DFT results

Mg2Ga2Al3 [C2/m], (100) surface, 9.4 Å film / PBEsol / specific surface energy: 0.81 J/m²
AuCu [I41/amd], (110) surface, 12.0 Å film / r2SCAN / specific surface energy: 1.33 J/m²
Mn2ZnC [R3m] / r2SCAN (remark: doubtful) / formation enthalpy: -0.10 eV per atom
Al1 Ru3 Sc2 [Cmmm], (100) surface plane, film 6.5 angstroms in thickness / r2SCAN / specific surface energy: 2.20 J/m²
Hf1 Pd1 Si1 [P-62m], (10-10) surface plane, film 7.6 angstroms in thickness / r2SCAN+rVV10+SOC (remark: doubtful: it includes the strain energy of another functional's geometry) / specific surface energy: 2.32 J/m²
Ir1 V7 [Im-3m] / HSE06 / density of electronic states g(E) within roughly 0.4 eV on either side of the Fermi level: 0.914 states/eV per atom
Ag3 W5 [Immm], (100) surface plane, film 8.3 angstroms in thickness / r2SCAN+SOC / work function Φ: 4.09 eV
Fe1 Mn1 Ta2 [Fm-3m] / r2SCAN+rVV10 / net magnetization: 0.26 Bohr magnetons per atom
Ge1 N8 Sn3 Zn4 [P1] / PET-OMat-S+D3(BJ) (machine-learned potential) / G_Hill: 71.34 GPa / Young's modulus E in the Hill approximation: 183.9 GPa / largest normal-mode wavenumber at the simulation cell's Brillouin-zone center: 679.0 cm^-1 / E_mix (ref. ZnGeN2 and ZnSnN2, both Pna21): 8.512 meV per atom / Poisson's ratio from the Hill-averaged bulk and shear moduli: 0.289 / v_L (polycrystal): 6.135 km s⁻¹
Cu1 Pd5 Ti2 [I4/mmm] / r2SCAN / net magnetization: 0.14 Bohr magnetons per atom
As1 Bi1 Pd1 [P2_13], (001) surface plane, film 12.7 angstroms in thickness / r2SCAN / average distance from each atom to its closest neighbor: 2.561 Å / vertical distance between the film's topmost and bottommost nuclei: 11.02 Å / min. internuclear distance: 2.419 Å
stannite Cu2HgSiTe4, (100) surface plane, film 15.2 angstroms in thickness / HSE12 / electron affinity χ: 4.62 eV
GdCrO3 [Pnma] / r2SCAN (remark: not the ground state) / atomic volume: 11.2 Å3/atom [expt.: volume 11.13 Å³/atom (diffraction)]
Cl6 K2 Mn1 Na1 [I4/m] / GW (G0W0 from r2SCAN) (remark: doubtful) / theoretical largest E_g near the Fermi energy: 2.876 eV
Cd2 Hg1 Te3 [Cmc2_1], (010) surface plane, film 11.9 angstroms in thickness / PBEsol / theoretical band gap: 0.93 eV
In4Al3P5Sb2 [Cm], neutral Al vacancy (site 3 of 3), 42-atom cell, from the pure elements / r2SCAN+D3(BJ) (remark: doubtful) / ΔE_f: 3.42 eV
In1 Pd2 Ti2, slab model of the (100) surface, approximately 11 Å thick, indexed in the ordered unit cell, with Pt on the outermost Pd sites / r2SCAN (remark: doubtful: the cells may be in different spin or electronic states, so their differences needn't come from the stated change) / density of electronic states g(E) within roughly 0.2 eV on either side of the Fermi level: 0.706 states/eV per atom
Nb5B2P [I4/mcm] / PBEsol / bulk modulus: 245 GPa
La6Ir2CoAu [R3], Pd substituting for Au, 1 in 4 / r2SCAN / substitution energy E_sub: -0.01 eV
Ba1 Cu2 O2 [I4_1/amd] / HSE06 / atomic volume: 16.7 Å3/atom [expt.: volume 16.48 Å³/atom (diffraction)]
C1 N4 Nb4 Ta1 [I4mm] / SevenNet-l3i5 (machine-learned potential) / bulk modulus: 283 GPa
Mn1 Pd1 Te4 [C2/m], (010) surface plane, film 4.0 angstroms in thickness / PBEsol / density of electronic states g(E) within roughly 0.2 eV on either side of the Fermi level: 0.753 states/eV per atom / spin polarization around the Fermi energy: -11.93 % / maximum atom-resolved spin moment: 3.126 Bohr magnetons
B4 Ir4 La1 [P4_2/n], B-site Al, 1 of 16 replaced / PBEsol / density of electronic states g(E) within roughly 0.4 eV on either side of the Fermi level: 0.305 states/eV per atom
Ir1 Mo3 Ru1 W3 [R3], neutral antisite Ru on the Ir sublattice, pure-element reservoirs, 32-atom supercell / LDA (remark: doubtful: it includes the strain energy of another functional's geometry) / ΔE_f: 0.57 eV